Formula & Symmetry & System & Theory & Remark & Result & lab value \\
\hline
ζ-Mn2N & Pbcn & - & r2SCAN & - & E$_f$ -0.46 eV atom⁻¹ & - \\
Ti4GeN3 & P63/mmc & - & r²SCAN, for the best-conducting or the mean polarisation & above a zero of ε1 at 3.37 eV that is too damped to count & first plasmon energy E$_p$ (best-conducting or mean polarisation) 16.14 eV & - \\
InNb$_4$C$_2$ & #63 & - & r2SCAN & - & density ρ 8.12 g/cm^3; energy above the convex hull of competing phases 149 meV atom⁻¹; cohesive energy (E$_{coh}$) 6.60 eV atom⁻¹; total DOS at the Fermi energy 0.47 per eV per atom & - \\
Ag$_2$Mg$_3$ & #139 & (110) face & r2SCAN & - & WF 4.09 eV & - \\
Y$_4$AsTe$_3$ & #65 & - & PBEsol & - & density ρ 6.22 g/cm^3; energy above the convex hull of competing phases 21 meV atom⁻¹; total DOS at the Fermi energy 0.42 per eV per atom & - \\
Mo$_2$MgO$_4$ & #227 & temperature: 300, grain: 50, mass of: Mg, mass: 139.0 & Boltzmann equation in r²SCAN+U, with Mg's mass set to 139 & - & mean relative phonon linewidth at 300 K (BTE, r2SCAN+U, one element's mass changed) 0.59 %; coherence fraction κ$_C$/κ$_L$ at 300 K (r2SCAN+U, BTE, one element's mass changed) 1.22 %; four-phonon scattering fraction for heat-carrying phonons at 300 K (BTE, r2SCAN+U, one element's mass changed) 15.8 %; Λ$_{50}$ at 300 K (phonon BTE, r2SCAN+U, mass of one element changed) 109.0 nm & - \\
Al$_{10}$Fe$_2$Y & #63 & (010) face, spin polarisation off & LDA & - & specific surface energy 1.57 J/m2 & - \\
Ba$_4$KSb$_3$O & #140 & - & r2SCAN & - & mean atomic volume 36.8 Å³ per atom & - \\
Zn$_2$Ag$_3$SbO$_6$ & #167 & - & r2SCAN & - & rigidity modulus 34 GPa; Young's modulus E 95 GPa & - \\
tetradymite (Bi2Te2S) & R-3m & temperature: 600, bands: hse06, doping: 19 & r²SCAN's bands fitted to HSE06's (with spin-orbit coupling) & - & bandgap of the input band structure (HSE06 with spin-orbit coupling, negative if the bands overlap) 0.18 eV & - \\
CaGeN & #129 & - & r2SCAN & - & bulk modulus 89 GPa & - \\
CsSbTeO$_6$ & #74 & - & r2SCAN & - & rigidity modulus 90 GPa; Young's modulus E 220 GPa & - \\
monoclinic NbAlO$_4$ & #12 & - & an optimally tuned hybrid (PBE-based, with a spin-orbit correction) & - & calculated lowest direct band gap minus fundamental band gap from the optimally tuned hybrid 0.25 eV & - \\
TiV6Cr & Pm-3 & - & r2SCAN & - & calculated E$_{gap}$ 0.00 eV & - \\
PbBa$_3$Cl$_4$F$_4$ & #99 & - & rev-vdW-DF2 & - & E$_f$ -3.10 eV atom⁻¹ & - \\
InHg$_2$AgSe$_4$ & #8 & (001) face & r²SCAN+rVV10 & - & specific surface energy 0.37 J/m2 & - \\
Sc2Cu5Zn2Ga & R-3m & no spin & r2SCAN & - & mean atomic volume 14.0 Å³ per atom & - \\
Ga$_2$SrP$_2$ & #166 & - & r²SCAN+rVV10 & - & net spin moment 0.00 μ_B/atom & - \\
Sm3Rh3Al & Cmcm & - & linear response in r²SCAN & - & electron-phonon mass enhancement parameter λ 0.40 & - \\
Ca$_2$N & #166 & - & Meep, on r²SCAN & - & WGP ER (λ = 365 nm) 14.7 dB; TM transmittance of the wire-grid polarizer at 365 nm 67 % & - \\
Pb$_3$CuCa$_5$ & #193 & (10-12) face & PBEsol & - & WF 3.27 eV & - \\
Ag$_4$SO$_4$Te & #198 & - & r²SCAN+rVV10 & - & calculated E$_{gap}$ 1.37 eV & - \\
åkermanite-type CoSr$_2$Si$_2$O$_7$ & - & - & r²SCAN+U & - & largest atomic magnetic moment 2.51 μ_B; magnetic polarization J 0.00 T; min(E$_{non}$-FM) − E$_{FM}$ -3 meV per magnetic atom & ordered moment 2.86 μB (single crystal, for Co, 2.3 K, single-crystal neutron diffraction), saturation moment per atom 0.2917 μB (single crystal, in a saturating field, 2 K, high-field magnetization up to 32 T) \\
K2ZnSi2O6 & C2221 & - & r2SCAN & - & E$_f$ -2.58 eV atom⁻¹ & - \\
Sn$_2$BaNa & #38 & - & r²SCAN+rVV10 & - & density ρ 4.62 g/cm^3; energy above the convex hull of competing phases 57 meV atom⁻¹; cohesive energy (E$_{coh}$) 3.12 eV atom⁻¹; total DOS at the Fermi energy 0.31 per eV per atom & - \\
Cd2Si2AsP3 & C2 & (001) surface & r²SCAN+rVV10 & perhaps lowered by a distortion & specific surface energy 0.98 J/m2 & - \\
Mg$_2$NCl & #166 & - & Boltzmann equation in the hybrid HSE06 & - & wave-like tunneling fraction of κ$_L$ at 300 K from the Boltzmann transport equation with HSE06 2.50 %; max/min LTC anisotropy at 300 K (DFT-HSE06 + BTE) 2.54; phonon thermal conductivity κ$_{ph}$ in the direction where it is lowest, from the Boltzmann equation with HSE06 at 300 K 4.42 W/mK; mean fractional phonon linewidth ⟨Γ/ω⟩ at T = 300 K from HSE06 2.3 %; directionally averaged HSE06 κ$_L$ at 300 K 8.94 W/mK & - \\
V$_2$N & #164 & - & r2SCAN & - & E$_f$ -1.04 eV atom⁻¹ & V2N (P-31m): formation enthalpy -264.5 kJ/mol, or -0.9138 eV/atom (298 K) \\
MgAl2GeN4 & Pmn21 & temperature: 300, bands: hse06, carriers: holes, doping: 19 & AMSET without the carriers' screening of phonons (r²SCAN's bands fitted to HSE06's, with spin-orbit coupling) & - & AMSET thermopower at 300 K for 10¹⁹ cm⁻³ hole doping 332 uV/K; (S²σ)_max for hole doping (AMSET, T = 300 K) 5.8 μW/(cm K²); p-type PF_max (AMSET, best axis, 300 K) 11.9 μW/(cm K²); best-to-worst-axis S²σ ratio at 300 K from AMSET, at the hole concentration that maximises the best-axis S²σ 4.6; peak p-type ZT at 300 K with an assumed lattice thermal conductivity 0.16 & - \\
GaFeMn$_4$ & #12 & - & Meep, on r²SCAN & - & WGP ER (λ = 248 nm) 26.8 dB; TM transmittance of the wire-grid polarizer at 248 nm 47 % & - \\
MgZn2Se3 & Imm2 & - & r2SCAN & - & net spin moment 0.00 μ_B/atom & - \\
InSb & - & - & r²SCAN+rVV10 & - & density ρ 5.67 g/cm^3; energy above the convex hull of competing phases -183 meV atom⁻¹; cohesive energy (E$_{coh}$) 2.92 eV atom⁻¹ & density 5.7751 g/cm³ (zincblende, 300 K), cohesive energy 2.8 eV per atom (zincblende) \\